Simulation summary

When SrYAgSeTe2 in Cmcm is calculated with r2SCAN+D3(BJ)-ATM, the volume per atom is 28.6 A^3/atom.
We ran PET-MAD-S 1.6+D3(BJ) (machine-learned potential) on PbHg2ZnTe2S2 in Pmm2 and found that its volume per atom is 30.5 A^3/atom.
We ran r2SCAN+D3(BJ) on HfSnS4 in #164 and found that its volume per atom is 22.7 A^3/atom.
When HgZn3TeS3 in #8 is calculated with WC, the volume per atom is 22.6 A^3/atom.
When Nb2VC3 in #123 is calculated with r2SCAN+SOC, the volume per atom is 10.6 A^3/atom.
We ran r2SCAN+SOC on Mo5Pt3 in #65 and found that its volume per atom is 15.3 A^3/atom.
When CsBiO2 in C2/c is calculated with DFT (r2SCAN), the volume per atom is 24.6 A^3/atom.
When AuPdIn in #12 is calculated with DFT (PBEsol), the volume per atom is 17.2 A^3/atom.
We ran PET-OMat-S (machine-learned potential) on Sc4Au3In in #166 and found that its volume per atom is 20.5 A^3/atom.
We ran DFT (r2SCAN) on MgTiCuIn in #99 and found that its volume per atom is 17.5 A^3/atom.
We ran hybrid DFT (HSE06) on SrNi2Si in #59 and found that its volume per atom is 18.3 A^3/atom.
We ran r2SCANh+SOC on BaCaBeSb2 in #36 (at 1 GPa) and found that its volume per atom is 29.4 A^3/atom.
We ran DFT (r2SCAN) on WC-type hafnium monosulfide (+1.2% isotropic strain within the (11-20) plane) and found that its volume per atom is 17.4 A^3/atom.
We ran hybrid DFT (HSE06) on Al6P2As3Sb in #115 and found that its volume per atom is 23.1 A^3/atom.
We ran hybrid DFT (HSE06) on nickel monoboride (NiB) in #63 and found that its volume per atom is 7.8 A^3/atom. As measured, it has a volume of 8.02 Å³/atom (diffraction).
We ran hybrid DFT (HSE06) on Tl3TeBr in C2/m and found that its volume per atom is 38.3 A^3/atom.